Simulation summary

With PBEsol, we obtain for HfTi$_3$Si$_2$C$_6$ (P3m1) (remark: doubtful) an orientationally averaged electronic relative permittivity ε$_r$,∞ of 17.05, an average lattice thermal conductivity at 300 K of 37.02 W m-1 K-1, a 300 K lattice thermal conductivity (LTC) transverse to the c axis of 53.80 W m-1 K-1, a lattice thermal conductivity κ$_L$ along c at 300 K of 3.456 W m-1 K-1, a mean phonon thermal conductivity κ$_{ph}$ at 300 K, excluding phonon-isotope scattering of 39.50 W m-1 K-1 and a mean long-wavelength refractive index of 4.130.
Calculations on SbAlO3 (R3m) with AM05 yield an orientationally averaged electronic relative permittivity ε$_r$,∞ of 5.036, a mean long-wavelength refractive index of 2.244 and a birefringence n$_∥$ − n$_⊥$ relative to the optic axis of -0.131.
With LDA, we obtain for K2Rb2SeSO6 (P3m1) an orientationally averaged electronic relative permittivity ε$_r$,∞ of 2.606, a mean long-wavelength refractive index of 1.614 and a birefringence n$_∥$ − n$_⊥$ relative to the optic axis of -0.034.
Calculations on MgAl$_2$GeO$_6$ (R3) (fixed MgAl$_2$SnO$_6$ cell) with r2SCAN+D3(BJ)-ATM yield an orientationally averaged electronic relative permittivity ε$_r$,∞ of 3.379, a mean long-wavelength refractive index of 1.838 and a birefringence n$_∥$ − n$_⊥$ relative to the optic axis of -0.034.
Calculations on Al5C3N (P63mc) (-0.5% uniaxial strain along [11-20]) with r2SCAN+D3(BJ)-ATM yield an orientationally averaged electronic relative permittivity ε$_r$,∞ of 6.467 and a mean long-wavelength refractive index of 2.543.
With PBEsol, we obtain for Na2PtSe2 (Cmc21) an orientationally averaged electronic relative permittivity ε$_r$,∞ of 7.748 and a mean long-wavelength refractive index of 2.784.
Calculations on SrBiSbSnO$_6$ (R3) with r2SCAN yield an orientationally averaged electronic relative permittivity ε$_r$,∞ of 4.298, a mean long-wavelength refractive index of 2.073 and a birefringence n$_∥$ − n$_⊥$ relative to the optic axis of -0.052.
Experimentally, BaSnO3 (Pm-3m) has an electronic permittivity of 4.3 (cubic perovskite, single crystal, 300 K, spectroscopic ellipsometry) and a refractive index of 1.92 (cubic perovskite, single crystal, at 1800 nm). With r2SCAN, we obtain for cubic BaSnO3 (Pm-3m) an orientationally averaged electronic relative permittivity ε$_r$,∞ of 4.349, a mean long-wavelength refractive index of 2.085 and a birefringence n$_∥$ − n$_⊥$ relative to the optic axis of 0.000.